Simulation summary

Q: What does DFT-HSE06 give for ordered Ca₂Ge₀.₅Si₀.₅O₄ [#11]?
A: The calculated energy band gap is 5.55 eV.

Task: estimate the optB86b-vdW result for SnGeTeSe [Pmc21].
Answer: calculated energy band gap 0.21 eV

Q: What does DFT-r2SCAN give for Tl2Mg2S3 [R-3m]?
A: The calculated energy band gap is 1.50 eV.

Q: What does DFT-HSE06 give for La₂Sr₂O₅ [#166]?
A: The calculated energy band gap is 5.05 eV.

Task: estimate the HSE06 with spin-orbit coupling result for TlBiS₂ (thallium bismuth sulfide) [#12].
Answer: calculated energy band gap 1.30 eV
Experimentally, TlBiS2 (R-3m) has a band gap of 0.4 eV.

Q: What does DFT-PBEsol give for PdRuW [#166]?
A: The calculated energy band gap is 0.00 eV.

Task: estimate the DFT-HSE06 result for RbGeON [#46].
Answer: calculated energy band gap 3.84 eV

Task: estimate the G0W0 with spin-orbit coupling result for Ga₃Al₂O₁₀As [#148].
Answer: calculated energy band gap 5.19 eV

Task: estimate the r2SCAN+U+rVV10 result for Ba8Ti6O19(O2) [P4/nmm].
Answer: calculated energy band gap 2.28 eV

Task: estimate the DFT-HSE06 result for ordered AlSb₀.₂₅As₀.₇₅ [#215].
Answer: calculated energy band gap 1.36 eV

Q: What does DFT-r2SCAN give for γ′-vanadia?
A: The calculated energy band gap is 2.25 eV.
When V2O5 (orthorhombic alpha-V2O5, Pmmn) is measured, the optical gap is 2.47 eV (powder, UV-Vis absorption).

Q: What does DFT-HSE06 give for RuGe₂ [#12]?
A: The calculated energy band gap is 0.13 eV.